Simulation summary

monoclinic HfTi3Si4 [Pm], ε_biax = +2.4% in the (001) plane; DFT (PBE); V/N: 16.0 Å³/atom
trigonal GaSbBr [P-3m1]; vdW-DF-C09; V/N: 26.5 Å³/atom
antifluorite magnesium germanide [Fm-3m]; AM05; V/N: 21.5 Å³/atom
trigonal MgCdSSe [P3m1], ε_biax = -2.4% in the (10-10) plane; vdW-DF-cx; V/N: 25.6 Å³/atom
cubic BaSrHfTiO6 [F-43m], ε_biax = -2.4% in the (001) plane; PET-MAD-S 1.6 (machine-learned potential); V/N: 12.8 Å³/atom
wurtzite aluminum arsenide [P63mc], +1.5% uniaxial strain parallel to [1-100]; r²SCAN+rVV10; V/N: 22.9 Å³/atom [lab value: unstrained AlAs (F-43m): volume 22.67 Å³/atom (diffraction)]
ZnSnAs2 [P-4m2]; DFT (PBE); V/N: 26.2 Å³/atom [lab value: ZnSnAs2 (I-42d): volume 25.04 Å³/atom (diffraction)]
α-quartz SiO2 [P3221], -2.4% biaxial strain in the (0001) plane; non-SCC DFTB (tight binding); V/N: 11.7 Å³/atom [lab value: unstrained SiO2 (P3221): volume 12.57 Å³/atom (diffraction)]
4H-SiC [P63mc], started as P63mc; DFT (PBEsol); V/N: 10.3 Å³/atom [lab value: SiC (R3m): volume 10.33 Å³/atom (diffraction)]
rhombohedral Fe2O3 (ferric oxide) [R-3c], ε_biax = +1% in the (10-10) plane; MACE-MPA-0 (machine-learned potential); V/N: 11.0 Å³/atom [lab value: unstrained Fe2O3 (C2/c): volume 10.07 Å³/atom (293 K, diffraction)]
B1-molybdenum mononitride; rev-vdW-DF2; V/N: 10.2 Å³/atom [lab value: MoN (P63mc): volume 10.01 Å³/atom (diffraction)]
orthorhombic NaBCl4 [Cmcm]; PET-MAD-S 1.6 (machine-learned potential); V/N: 23.9 Å³/atom
scheelite-type potassium pertechnetate [I41/a], external pressure of 6 GPa; MACE-MPA-0 (machine-learned potential); V/N: 15.3 Å³/atom [lab value: KTcO4 (I41/a) at ambient pressure: volume 16.99 Å³/atom (diffraction)]
orthorhombic Sn2Si3Ge5 [Imm2], +3% uniaxial strain parallel to [010]; DFT (LDA); V/N: 23.4 Å³/atom
rhombohedral Bi [R-3m]; DFT (PBE); V/N: 36.6 Å³/atom [lab value: volume 35.38 Å³/atom (diffraction)]
tetragonal Ga3Al2N5 [I-4m2], +1.5% uniaxial strain parallel to [001]; PET-MAD-S 1.6 (machine-learned potential); V/N: 11.1 Å³/atom
A7 antimony, ε_biax = +1% in the (0001) plane; SevenNet-0 (machine-learned potential); V/N: 32.4 Å³/atom [lab value: unstrained Sb (R-3m): volume 30.21 Å³/atom (299 K, diffraction)]
cubic Sr2TiBiO6 [Fm-3m]; SevenNet-0 (machine-learned potential); V/N: 14.4 Å³/atom
trigonal GaAlN2 [P3m1]; PET-OMat-S (machine-learned potential); V/N: 11.2 Å³/atom
lonsdaleite silicon; DFT (PBEsol); V/N: 20.1 Å³/atom [lab value: Si (Fd-3m): volume 20.02 Å³/atom (298 K, diffraction)]
orthorhombic InAl4As4Sb [Imm2]; DFT (LDA); V/N: 24.6 Å³/atom
trigonal ZnSnN2 (zinc tin nitride) [P3m1]; DFT (PBE); V/N: 14.1 Å³/atom
orthorhombic Ag3As (silver arsenide) [Pmm2]; DFT (r2SCAN); V/N: 17.9 Å³/atom
orthorhombic GeO2 (germanium dioxide) [Pnma]; DFT (PBE); V/N: 13.1 Å³/atom [lab value: GeO2 (P42/mnm): volume 9.20 Å³/atom (diffraction)]